Computed values

HSE12s run on rhombohedral BaSeSO6 in No. 146, +1.6% (0001) biaxial strain, out-of-plane dimension fixed finished: theoretical bandgap energy = 5.82 eV
MN15-L run on trigonal B2NP in No. 156 finished: theoretical smallest direct gap = 1.161 eV
GGA-PBEsol run on tetragonal CsRbMgSe2 in No. 119 (remark: without LO-TO splitting) finished: ω_max(Γ) = 201 cm^-1
GGA-PBEsol run on tetragonal Ba3Sc2S6 in No. 139 finished: elastic stiffness coefficient c13 = 28.74 GPa, elastic stiffness coefficient c33 = 88.96 GPa, elastic stiffness coefficient c44 = 17.76 GPa, Poisson's ratio νH in the Hill approximation = 0.299, speed of sound (longitudinal, polycrystalline) = 4.694 km/s, transverse elastic wave velocity in the polycrystal = 2.515 km/s
DFT-LDA run on hexagonal Li5Ni in No. 189 finished: volume per atom = 14.3 Å³/atom
rVV10 run on triclinic antimony(III) sulfide in No. 2 finished: volume per atom = 28.6 Å³/atom; vs experiment: Sb2S3 (Pnma): volume 24.33 Å³/atom (225 K, diffraction)
AM05 run on Mg2CdO3 in P-3m1, at 2 GPa finished: theoretical smallest direct gap = 2.176 eV
r²SCAN+D3(BJ)-ATM+SOC run on tetragonal Pt4Pd3Si in No. 139 finished: enthalpy of formation = -0.22 eV/atom
r²SCAN+rVV10 run on trigonal SrCa2O3 in No. 164 finished: orientationally averaged effective hole mass (harmonic average) = 0.877 mₑ
optB86b-vdW run on orthorhombic Ba4AsCl5 in No. 71 (remark: doubtful) finished: orientationally averaged effective hole mass (harmonic average) = 2.573 mₑ
r²SCAN run on triclinic MgGaAlSeSTe2 in No. 1, +1.5% (010) biaxial strain, out-of-plane dimension fixed finished: static dielectric constant = 8.9
r²SCAN run on tetragonal ordered MgSe0.5S0.5 in No. 115, superlattice, 4/4 stacking finished: density = 2.726 g cm⁻³, average nearest-neighbour interatomic distance = 2.504 Å, lattice parameter a = 4.105 Å, unit-cell edge length c = 23.08 Å, mean separation ⟨d⟩ between selenium and its 4 closest neighbors = 2.558 Å, mean separation ⟨d⟩ between sulfur and its 4 closest neighbors = 2.462 Å
GGA-PBEsol run on YScCuAg in P4mm, on the lattice of YScAuAg finished: DOS within ~0.2 eV of EF = 0.727 states/eV per atom, average electron speed at the Fermi level = 3.998 10⁵ m/s, orientationally averaged unscreened plasma frequency = 4.059 eV, bare in-plane plasma frequency ωp,ab = 4.420 eV, c-axis Drude plasma frequency = 3.217 eV, bulk resistivity × MFP, directional mean = 13.87 10⁻¹⁶ Ω m²
GGA-PBEsol run on η-AuSn4 in No. 68, -0.8% [001] uniaxial strain finished: volume per atom = 24.8 Å³/atom; vs experiment: unstrained AuSn4 (Aea2): volume 24.84 Å³/atom (diffraction)
HSE run on tetragonal Ag2CuGeTe4 in No. 121 finished: DOS within ~0.2 eV of EF = 0.420 states/eV per atom
r²SCAN run on CaHfNbIr2 in I-4m2, on the lattice of CaTiNbIr2 finished: 300 K lattice-scattering resistivity in the basal plane = 23.64 micro-ohm cm, ρc (phonon-limited, 300 K) = 22.16 micro-ohm cm, electron-phonon coupling constant λ = 0.245, electronic mean free path at T = 300 K = 8.369 nm
HSE run on monoclinic Pb3HgSTe3 in No. 6 finished: enthalpy of formation = -0.33 eV/atom
r²SCAN run on tetragonal ordered K0.5Na1.5O in No. 115 finished: enthalpy of formation = -1.28 eV/atom
RPA@r²SCAN run on rhombohedral trinickel boride in No. 167 finished: enthalpy of formation = -0.02 eV/atom; vs experiment: Ni3B (orthorhombic, Pnma): formation enthalpy -88.9 kJ/mol (298 K)
GGA-PBEsol run on Ba2GeO4 in I4/mmm, +2% uniaxial strain along [001], other dimensions held finished: ΔE vs. the undeformed cell = 2.894 meV/atom, uniaxial stress (tension positive) = 2.980 GPa
MACE-MPA-0 (machine-learned potential) run on Sc2InGaN4 in R3m finished: enthalpy of formation = -0.89 eV/atom
r²SCAN+SOC run on tetragonal HfZrCdAg in No. 99 finished: DOS within ~0.2 eV of EF = 0.370 states/eV per atom, average electron speed at the Fermi level = 5.174 10⁵ m/s
PET-OMAD-S (machine-learned potential) run on tetragonal MgAg2Se4 in No. 88 finished: G_VRH = 14.86 GPa, polycrystalline Young's modulus (Hill) = 40.63 GPa, elastic stiffness coefficient c11 = 64.64 GPa, elastic stiffness coefficient c12 = 29.98 GPa, elastic stiffness coefficient c13 = 50.30 GPa, elastic stiffness coefficient c33 = 104.0 GPa
r²SCAN run on monoclinic LuSbO4 in No. 14 finished: average distance from the Lu site to its 6 nearest neighbors = 2.218 Å